DFT-PBE predicts that the (10-10) surface of hexagonal Li3P (space group P63/mmc) (7.3 Å film) has an ionization potential of 3.89 eV.
r2SCAN+D3(BJ) gives a (10-10) slab of silver subfluoride (Ag₂F) (5.1 Å film) a work function of 5.95 eV.
DFT-PBEsol predicts that the magnesium silicon nitride (11-20) surface (space group R-3m, rhombohedral) (8.5 Å film) has a surface energy of 2.37 J/m².
DFT-PBEsol gives Hf8C5 (space group R-3m) a density of states within about 0.4 eV of the Fermi level of 0.398 states/eV per atom.
DFT-PBE predicts that Fe2Pd3Pt3 (space group Fmm2) has a volume of 14.8 Å³ per atom.
bond-order (force field) predicts that CdZn₄Te₅ (space group R3m, rhombohedral) has a shear modulus (Hill average) of 19.18 GPa, a Young's modulus (Hill average) of 51.05 GPa, an elastic constant C11 of 73.53 GPa, an elastic constant C12 of 37.39 GPa, an elastic constant C13 of 35.73 GPa and an elastic constant C33 of 88.20 GPa.
DFT-PBE gives Ti (space group Cmcm) a density of states within about 0.4 eV of the Fermi level of 1.256 states/eV per atom, a Drude plasma energy (mean over directions) of 3.841 eV and a resistivity times mean free path, ρλ (mean over directions) of 11.55 10⁻¹⁶ Ω m². In experiments on Ti (P63/mmc), the plasma energy is 2.52 eV (Drude fit by eye to infrared optical constants).
DFT-PBEsol predicts that a Pb_Sr center in tetragonal strontium hafnate (space group I4/mcm, tetragonal) (1 in 8) (remark: doubtful: it includes the strain energy of another functional's geometry) has a substitution energy of 4.15 eV.
DFT-PBEsol gives the B3 aluminum arsenide (110) surface (10.1 Å film) a computed smallest direct gap of 1.269 eV. Measurements on bulk AlAs (F-43m) find a smallest direct gap of 3.02 eV (300 K).
DFT-PBE gives the SnSeS (110) surface (space group Imma, orthorhombic) (5.4 Å film) a computed band gap of 0.91 eV. In experiments on SnSeS (alloy, P-3m1), the band gap is 1.59 eV (nanostructure, diffuse reflectance).
PBEsol+D3(BJ) predicts that a Sb_C center (site 2 of 2) in GeC₃O₈ (space group C2, monoclinic) (1 in 6) (remark: doubtful: it includes the strain energy of another functional's geometry) has a substitution energy of -0.12 eV.
rVV10 predicts that a neutral As-on-In antisite (next to 1 As and 5 Br) in a sheet of Bi2In2As3Br3 (20-atom cell) (remark: doubtful) has an electron affinity of 5.06 eV.
DFT-PBE predicts that a Siᵢ⁰ center in HfTi₃Si₄ (space group Pm, monoclinic) (32-atom cell) has a density of states within about 0.4 eV of the Fermi level of 0.429 states/eV per atom.
DFT-PBEsol gives a sheet of Bi3Sb3Se3Te5S a mean distance to the nearest neighbour of 2.903 Å, a height between the outermost atoms of 7.192 Å, a lattice constant a of 7.213 Å, a mean distance from Te to its 3 nearest neighbours of 2.987 Å and a mean distance from S to its 3 nearest neighbours of 2.718 Å.
DFT-PBE predicts that La₃LuO₆ (space group R-3, rhombohedral) has a computed band gap of 3.91 eV.
HSE06@PBE gives a 2D slab of ZrSSe (space group P3m1, trigonal) (2 layers) an electron affinity of 4.77 eV.